First-principles data

formula & symmetry & theory & energy to transfer an electron from the filled bands into the 4f shell [eV] & Hubbard-I lanthanide valency \\
\hline
Eu1 I1 O4 Sb2 & P4/mmm, tetragonal & the Hubbard-I limit (on PBEsol, with multiplets scaled to measurement) & 2.44 & 3 \\
Br3 Yb1 & R$\bar{3}$, rhombohedral & the Hubbard-I limit (on PBEsol, with multiplets scaled to measurement) & 2.2 & 3 \\
alpha-EuB$_3$O$_6$ & - & the Hubbard-I limit (on PBEsol, with multiplets scaled to measurement) & 3.0 & 3 \\
Eu1 Li1 O1 Se1 & P4/nmm, tetragonal & the Hubbard-I limit (on PBEsol, with multiplets scaled to measurement) & 2.6 & 3 \\
Na1 O2 Yb1 & R$\bar{3}$m, rhombohedral & the Hubbard-I limit (on PBEsol, with multiplets scaled to measurement) & 4.1 & 3 \\
Ba2 Eu1 Nb1 O6 & I4/m, tetragonal & the Hubbard-I limit (on PBEsol, with multiplets scaled to measurement) & 3.3 & 3 \\
Yb2O3 & Pmma & the Hubbard-I limit (on PBEsol, with multiplets scaled to measurement) & 4.2 & 3 \\
Eu1 Li3 Mo1 N4 & P$\bar{4}$3m, cubic & the Hubbard-I limit (on PBEsol, with multiplets scaled to measurement) & 1.3 & 3 \\
Ba3Yb2O5Te & P4/mmm & the Hubbard-I limit (on PBEsol, with multiplets scaled to measurement) & 4.1 & 3 \\
Bi1 Br2 Eu1 O2 & P4mm, tetragonal & the Hubbard-I limit (on PBEsol, with multiplets scaled to measurement) & 2.5 & 3 \\
Eu2 O6 S1 & C2/c, monoclinic & the Hubbard-I limit (on PBEsol, with multiplets scaled to measurement) & 3.3 & 3 \\
Cl1 O4 Y2 Yb1 & P4/mmm, tetragonal & the Hubbard-I limit (on PBEsol, with multiplets scaled to measurement) & 3.9 & 3 \\
Bi1 Eu1 O4 & C2/c, monoclinic & the Hubbard-I limit (on PBEsol, with multiplets scaled to measurement) & 3.6 & 3 \\
PbFCl-type EuOCl & - & the Hubbard-I limit (on PBEsol, with multiplets scaled to measurement) & 3.06 & 3 \\
Eu1 Ga1 O4 Zn1 & R3m, rhombohedral & the Hubbard-I limit (on PBEsol, with multiplets scaled to measurement) & 3.37 & 3 \\
Bi3 Cl4 Eu1 O4 & Pmm2, orthorhombic & the Hubbard-I limit (on PBEsol, with multiplets scaled to measurement) & 2.7 & 3 \\
Eu1 O4 P1 & I4$_1$/amd, tetragonal & the Hubbard-I limit (on PBEsol, with multiplets scaled to measurement) & 3.36 & 3 \\
Bi1 O4 Yb1 & P2/c, monoclinic & the Hubbard-I limit (on PBEsol, with multiplets scaled to measurement) & 4.2 & 3 \\
Cl1 O1 Yb1 & Pmmn, orthorhombic & the Hubbard-I limit (on PBEsol, with multiplets scaled to measurement) & 3.9 & 3 \\
H1 O1 Yb1 & F$\bar{4}$3m, cubic & the Hubbard-I limit (on PBEsol, with multiplets scaled to measurement) & 3.3 & 3 \\
Br1 Eu1 H2 O2 & P2$_1$/m, monoclinic & the Hubbard-I limit (on PBEsol, with multiplets scaled to measurement) & 2.95 & 3 \\
Li1 O2 Yb1 & I4$_1$/amd, tetragonal & the Hubbard-I limit (on PBEsol, with multiplets scaled to measurement) & 4.3 & 3 \\
O6 Sb1 Sr2 Yb1 & P2$_1$/c, monoclinic & the Hubbard-I limit (on PBEsol, with multiplets scaled to measurement) & 4.1 & 3 \\
Bi1 Eu1 O6 Sr2 & R$\bar{3}$, rhombohedral & the Hubbard-I limit (on PBEsol, with multiplets scaled to measurement) & 3.4 & 3 \\